DFT results

Crystal; Symmetry; System; Method; Volume [Å³/atom]; lab value
MgSnO2; Imma; -; PET-OMAD-S+D3(BJ) (machine-learned potential); 15.3; -
SnGe2SeTe2; P3m1, #156; -; PET-OMAD-S (machine-learned potential); 26.3; -
W3NbS4Te4; P3m1; +1.2% biaxial strain in the (0001) plane; PBE+D3(BJ); 21.2; -
Zn2ZrSiO6; R3, #146; -; DFT (PBEsol); 10.1; -
Al2AsSb; R3m, #160; -; MACE-MPA-0 (machine-learned potential); 26.4; -
TaSi3C4; P3m1, #156; uniaxial strain ε = +1.5% along [11-20]; PET-MAD-S 1.6 (machine-learned potential); 11.4; -
beta-indium monoselenide; -; under biaxial strain of -4.5% in the (0001) plane; PET-OMAD-S+D3(BJ) (machine-learned potential); 25.7; -
Au3Cu5Sb8; P-3m1, #164; under biaxial strain of +2% in the (0001) plane; DFT (PBEsol); 20.9; -
W3MoS2Se6; P3m1, #156; -; GFN1-xTB (tight binding); 18.5; -
WMo; R-3m, #166; at 6 gigapascals; PET-OMAD-S (machine-learned potential); 15.6; -
IrRh; P4/mmm; -2.25% biaxial strain in the (001) plane; PET-OMAD-S (machine-learned potential); 13.4; -
MgCdTe2; P-4m2, #115; uniaxial strain ε = -2.4% along [001]; DFT (PBEsol); 33.6; -
BaAl2ZrO6; P4/mmm; -; rigid-ion Morse (force field); 10.6; -
Sc2YGaN4; Pmmm, #47; -; DFT (r2SCAN); 11.8; -
MnAuNiIn; P4/nmm; -; DFT (PBEsol); 15.5; -
GeZr3O8; C222, #21; -; DFT (PBEsol); 13.4; GeZr3O8 (I-42m): volume = 10.91 Å³/atom (diffraction)
GeSb2SeTe3; R3m; -0.5% biaxial strain in the (0001) plane; rVV10; 31.2; -
BiInSb2Te6; R3m, #160; at 2 gigapascals; PBE+D3(BJ); 30.3; -
Ti2HfCN2; I4mm, #107; under biaxial strain of -2.4% in the (001) plane; DFT (PBEsol); 9.9; -
BiCoS3; P4mm, #99; -; DFT (LDA); 18.9; -
B2 PdAl; Pm-3m, #221; under biaxial strain of +0.5% in the (110) plane; DFT (PBE); 14.6; -
Ba2PbBi2; Cmc21, #36; -; DFT (PBEsol); 40.0; -
vacancy-ordered double perovskite potassium bromoplatinate; Fm-3m, #225; -; DFT (PBEsol); 29.5; volume = 30.80 Å³/atom (diffraction)
NaYAsBr; R3m; at 4 GPa; DFT (PBE); 24.9; -